Calculated properties

Q: What does SevenNet-l3i5 (machine-learned potential) give for the V-Au compound VAu5 [P2/m, No. 10] ((001) biaxial strain, ε = -0.75%)?
A: The volume is 17 Å³/atom.

Q: What does r2SCAN give for CsPSSe2 [Immm] (+1.6% uniaxial strain along [100])?
A: The volume is 34 Å³/atom.

Q: What does SevenNet-0 (machine-learned potential) give for CdF2H2MgO2 [Pm, No. 6]?
A: The volume is 11 Å³/atom.

Q: What does PET-OMat-S (machine-learned potential) give for CdHg3SSe2Te [Cm, No. 8]?
A: The volume is 31 Å³/atom.

Q: What does r2SCAN give for GeOP2Ti [Cc, No. 9]?
A: The volume is 21 Å³/atom.

Task: estimate the HISS result for O2Si [I-42d, No. 122] (+1% [110] uniaxial strain).
Answer: volume 16 Å³/atom
In experiments on unstrained O2Si (P3221), the volume is 12.58 Å³/atom (298 K, diffraction).

Task: estimate the r2SCAN result for CdHg2ZnTeS3 [Cm].
Answer: volume 26 Å³/atom

Task: estimate the SevenNet-l3i5 (machine-learned potential) result for CaLiLuIn [F-43m].
Answer: volume 26 Å³/atom

Task: estimate the MACE-MPA-0 (machine-learned potential) result for silver aluminum gallium oxide (Ag3AlGa2O6) [C2/m, No. 12].
Answer: volume 12 Å³/atom

Task: estimate the HSE06 result for chalcopyrite-type Sb2SnZn ((110) biaxial strain, ε = +1.5%).
Answer: volume 32 Å³/atom

Q: What does TM give for francium copper silver oxide (Fr2CuAgO4) [Amm2, No. 38]?
A: The volume is 24 Å³/atom.

Q: What does PET-OMat-S (machine-learned potential) give for lanthanum sulfide (LaS2) [C2/m, No. 12]?
A: The volume is 26 Å³/atom.
When LaS2 (Pnma) is measured, the volume is 22.93 Å³/atom (diffraction).